Calculated properties

We ran PET-OMAD-S (machine-learned potential) on rhombohedral W$_2$MoSi$_5$C$_8$ (R3m) and found that its mean atomic volume is 11.2 Å^3/atom.
In the lab, Pt3In (Pm-3m) shows a volume of 15.86 Å³/atom (diffraction). When L12 Pt$_3$In (Pm-3m) is calculated with LDA, the mean atomic volume is 15.6 Å^3/atom.